{"compound": "2H-silicon", "system": "-1.5% biaxial strain in the (0001) plane", "expt.": "unstrained Si (4-layer polytype, P63/mmc): band gap = 1.2 eV (optical transmission)", "method": "r2SCAN meta-GGA", "computed E_g [eV]": 0.62}
{"compound": "Cd6SSe2Te3", "space_group": "C2, No. 5", "method": "PET-OMAD-S (machine-learned potential)", "remark": "without LO-TO splitting", "highest-frequency Γ mode without LO–TO splitting [cm⁻¹]": 183}
{"compound": "NaSc2AuO4", "space_group": "C2/m, No. 12", "method": "GGA-PBE", "computed direct gap E_g,dir [eV]": 2.779}
{"compound": "ZrSiGe2", "space_group": "R3m, No. 160", "method": "GGA-PBE", "remark": "doubtful: the gap is so narrow that the bands may be crossed or inverted", "computed direct gap E_g,dir [eV]": 0.386}
{"compound": "RbTi2CP", "space_group": "P4mm", "method": "r2SCAN+SOC", "remark": "doubtful: it includes the strain energy of another functional's geometry", "ΔE_f [eV atom⁻¹]": -0.58}
{"compound": "BST50", "space_group": "Pm, No. 6", "system": "+1.5% uniaxial strain along [100]", "method": "LDA+U", "remark": "doubtful", "hole effective mass m_h* harmonically averaged over directions [m₀]": 1.206}
{"compound": "HfWO5", "space_group": "Pmn2_1, No. 31", "method": "GGA-PBE", "hole effective mass m_h* harmonically averaged over directions [m₀]": 2.857}
{"compound": "Si4Ge3", "space_group": "C2/m, No. 12", "method": "GGA-PBE", "DOS within ~0.2 eV of E_F [states/eV per atom]": 0.330}
{"compound": "NbW3S7Se", "space_group": "Pm, No. 6", "system": "-1.5% uniaxial strain along [010]", "method": "vdW-DF2", "remark": "doubtful", "DOS within ~0.4 eV of E_F [states/eV per atom]": 0.238}
{"compound": "ScPb2TaS6", "space_group": "Fm-3m, No. 225", "method": "MACE-MPA-0 (machine-learned potential)", "mean atomic volume [A^3/atom]": 23.4}
{"compound": "HfWSiPd", "space_group": "Pmmm", "method": "GGA-PBE", "remark": "without LO-TO splitting", "highest-frequency Γ mode without LO–TO splitting [cm⁻¹]": 266}
{"compound": "Fe8Co7Ni", "space_group": "P4/mmm, No. 123", "system": "+0.5% biaxial strain in the (001) plane", "method": "GGA-PBE", "mean atomic volume [A^3/atom]": 11.6}
{"compound": "HfZr2NbO8", "space_group": "P-4m2", "system": "+3% biaxial strain in the (110) plane", "method": "revTPSS", "remark": "doubtful", "DOS within ~0.4 eV of E_F [states/eV per atom]": 0.247}
{"compound": "VSe2", "system": "sheet, +2% biaxial strain in its plane", "method": "GGA-PBE", "nearest-neighbor distance averaged over all atoms [Å]": 2.525, "height difference Δz between the highest and lowest atoms [Å]": 3.167, "d_min(V–first shell) [Å]": 2.525, "longest V–X distance (X = first-shell neighbor) [Å]": 2.525}
{"compound": "SbGaSe2Te", "system": "freestanding sheet, +0.5% biaxial strain in its plane", "method": "MACE-MPA-0 (machine-learned potential)", "E_strained − E_unstrained [meV atom⁻¹]": 0.332, "mean normal membrane stress (tension positive) [N/m]": 0.381}
{"compound": "cubic SrWO3", "system": "on the lattice of BaWO3", "method": "r2SCAN meta-GGA", "DOS within ~0.2 eV of E_F [states/eV per atom]": 0.350, "arithmetic mean of the Voigt and Reuss shear moduli [GPa]": 74.78, "VRH Young's modulus [GPa]": 196.0, "elastic stiffness coefficient c11 [GPa]": 331.7, "elastic stiffness coefficient c12 [GPa]": 93.03, "elastic stiffness coefficient c44 [GPa]": 54.18}